Within r²SCAN, SrAg4 [I4/mmm] (under biaxial strain of +0.8% in the (100) plane) is found to have a cell length c of 12.21 Å, a ρ of 7.403 g/cm³, an average nearest-neighbour interatomic distance of 2.857 Å, a shortest Sr–X distance (X in the first shell) of 3.369 Å, a longest Sr–X distance (X = first-shell neighbor) of 3.789 Å and a strain perpendicular to the (100) plane of -1.453 %.
Ta6ZnAu [P4/mmm] was studied in PET-OMAD-S (machine-learned potential), where its volume per atom equals 17.1 Å3/atom.
Pb2Sn2S3Te [Pmm2] (-3.6% uniaxial strain along [100], other dimensions held) was studied in HSE06 (remark: doubtful: the gap is so narrow that the bands may be crossed or inverted), where its computed E_g equals 0.12 eV.
A sheet of CdI2 was studied in PBEsol, where its valence band maximum below the vacuum level equals 6.29 eV.
Within PBEsol, Li2O [Pnma] is found to have a volume per atom of 7.6 Å3/atom. Experimentally, Li2O (Fm-3m) has a volume of 8.23 Å³/atom (diffraction).
Zr5Al2C3 [R-3m] was studied in HSE06, where its heat of formation equals -0.86 eV/atom.
Within PBEsol, Pb2Zn2S3Te [Amm2] (at a pressure of 1 GPa) is found to have a volume per atom of 26.4 Å3/atom.
Within RPA@r²SCAN, PoBiBr [P3m1] is found to have a heat of formation of -0.54 eV/atom.
Within rigid-ion Morse (force field), CsCl-type strontia (at a pressure of 5 GPa) is found to have a volume per atom of 14.2 Å3/atom. Experimentally, SrO (Fm-3m) at ambient pressure has a volume of 17.19 Å³/atom (298 K, diffraction).
Within PET-OMat-S (machine-learned potential), MgCu2SiS4 [I-42m] is found to have a heat of formation of -0.71 eV/atom.
Within BEEF-vdW, Zr6Sn3N2 [C2/m] is found to have a density of electronic states g(E) within roughly 0.4 eV on either side of the Fermi level of 0.635 states/eV per atom.
Ti3Si5C8 [P3m1] (keeping the Zr3Si5C8 lattice) was studied in PBEsol, where its conduction-band effective mass equals 1.29 m_e.
ZrS2 (zirconium(IV) sulfide) [R-3m] was studied in r²SCAN+D3(BJ), where its C33 equals 34.97 GPa, its C44 equals 4.38 GPa and its Poisson's ratio from the Hill-averaged bulk and shear moduli equals 0.274.
Within PBEsol, MnCr6Ga6 [Immm] is found to have a volume per atom of 13.8 Å3/atom.
Within SOGGA, Sr4In2N [I4_1/amd] is found to have a density of electronic states g(E) within roughly 0.4 eV on either side of the Fermi level of 0.454 states/eV per atom.
Y2CuPtGa4Al8 [I4/mmm] was studied in PBEsol, where its heat of formation equals -0.50 eV/atom.